Task: estimate the DFT-HSE06 result for Pt_Si (6-fold site) in gamma-trisilicon tetranitride (Fd-3m, No. 227) (Pt doping level: 4.17%).
Answer: calculated widest band gap in the vicinity of the Fermi level 4.546 eV and calculated gap between the highest occupied and lowest unoccupied levels 4.546 eV
When undoped Si3N4 (cubic spinel, Fd-3m) is measured, the band gap is 4.8 eV (powder, soft X-ray absorption and emission spectroscopy).

Q: What does DFT-PBEsol give for Ga_Se (q = 0) (site 4 of 7) in a sheet of In₆Ga₂TeSe₇ (32-atom simulation cell) (remark: doubtful)?
A: The calculated widest band gap in the vicinity of the Fermi level is 0.388 eV.

Task: estimate the r2SCAN+D4 result for KLiMgO₂ (C2/m, No. 12).
Answer: me* 0.46 m_e

Q: What does DFT-r2SCAN give for the (100) surface of tetragonal CsAuBr₃ perovskite (film thickness 15.3 Å)?
A: The EA is 5.25 eV.

Task: estimate the r2SCAN+SOC result for Ba2Pt6AlP (R-3m).
Answer: DOS within ~0.2 eV of EF 0.406 states/eV per atom

Q: What does optB88-vdW give for the (001) surface of Zr₄Al (I4/m, No. 87) (film thickness 4.2 Å)?
A: The DOS within ~0.2 eV of EF is 1.380 states/eV per atom.

Q: What does DFT-r2SCAN give for manganese aluminum (MnAl) (P4/mmm, No. 123)?
A: The DOS within ~0.4 eV of EF is 0.484 states/eV per atom, the spin polarization near the Fermi level is -44.30 % and the maximum site-projected spin moment is 2.553 μ_B.
When MnAl (τ, P4/mmm) is measured, the ordered moment is 1.94 μB (for Mn).

Q: What does DFT-r2SCAN give for SrCaNi3 (P3m1)?
A: The formation energy from the elements is -0.07 eV atom⁻¹.

Q: What does HISS give for the (100) surface of RbAgO2 (C2/c) (13.1 Å film)?
A: The IP is 5.96 eV.

Q: What does DFT-PBEsol give for ZnAlInSiN₄ (I-4, No. 82) (remark: doubtful: it relaxed to a cell whose proportions differ from the given one's by over 8%)?
A: The alloy formation enthalpy from the I-42m parent compounds ZnAl₂SiN₄ and ZnIn₂SiN₄ is -3.908 meV/atom.

Task: estimate the DFT (LDA) result for Rb₄ICl₇ (Amm2, No. 38) (remark: doubtful: the cell and its end members may not have kept one structure).
Answer: alloy formation enthalpy from the I4/mmm parent compounds RbCl₂ and RbI₂ 44.39 meV/atom

Task: estimate the DFT-PBEsol result for Ga substituting for Fe (site 3 of 3) in Ba3TiFe2O9 (P-3m1) (1 in 4).
Answer: M_tot per cell 11 μ_B and maximum site-projected spin moment 3.941 μ_B

Q: What does DFT-r2SCAN give for Rh₃Sn (P6₃/mmc, No. 194)?
A: The cell volume per atom is 15.1 A^3/atom.

Task: estimate the DFT-r2SCAN result for the (10-10) surface of Ca₂Zn₃Al (P6₃/mmc, No. 194) (film thickness 4.8 Å).
Answer: WF 2.85 eV

Task: estimate the DFT-PBEsol result for Ru substituting for Co (next to 9 Co and 3 Ni) in Co2NiAl (R3m) (6.25% Ru).
Answer: DOS within ~0.4 eV of EF 1.071 states/eV per atom and maximum site-projected spin moment 1.804 μ_B

Q: What does DFT-r2SCAN give for As_Mg in dimagnesium silicate (Mg₂SiO₄) (I4₁/amd, No. 141) (substituted fraction x = 1/8)?
A: The substitution energy E_sub is 7.85 eV.